Crystal  Space group  Case  Functional  Remark  λ  Electronic mean free path at T = 300 K [nm]  experiment
ScNiCuZn  No. 216  -  r2SCAN meta-GGA  -  0.599  4.092  -
Mo4AlPt3  Amm2  -  r2SCAN meta-GGA  -  0.487  3.891  -
Ir7Cu  Fm-3m  on the lattice of Pt7Cu  DFT (PBEsol)  -  0.769  2.970  -
BaY  No. 59  -  r2SCAN meta-GGA  doubtful  0.799  1.412  -
YZrLi2  No. 225  fixed YZrZn2 cell  DFT (PBEsol)  -  0.571  2.358  -
VMoSi4  No. 12  -  r2SCAN meta-GGA  -  0.224  9.961  -
NbMoW  No. 74  -  DFT (PBEsol)  doubtful  1.641  1.292  -
NaCu2  Fd-3m  -  r2SCAN meta-GGA  -  0.180  22.57  -
GaAl2N2P  P3m1  -2.25% uniaxial strain along [11-20]  r2SCAN meta-GGA  doubtful  0.138  45.92  -
RhP (rhodium monophosphide)  No. 63  -  DFT (PBEsol)  -  0.467  5.772  -
SnGe  No. 12  -  DFT (PBEsol)  -  0.927  6.686  -
BaCd4La  No. 216  fixed BaMg4La cell  DFT (PBEsol)  -  0.732  2.926  -
Nb2TiMo  No. 225  fixed Nb2WMo cell  DFT (PBEsol)  -  1.039  2.462  unstrained Nb2TiMo (alloy, Im-3m): electron–phonon coupling constant 0.55 (by McMillan's formula, McMillan formula from Tc and Debye temperature)
Ti3Ga  No. 63  fixed Ti3Si cell  r2SCAN meta-GGA  -  0.274  4.745  -
Ag3Ge  Pm-3m  -  r2SCAN meta-GGA  -  0.645  7.334  -
LaGa3  No. 59  -  r2SCAN meta-GGA  -  0.428  8.421  -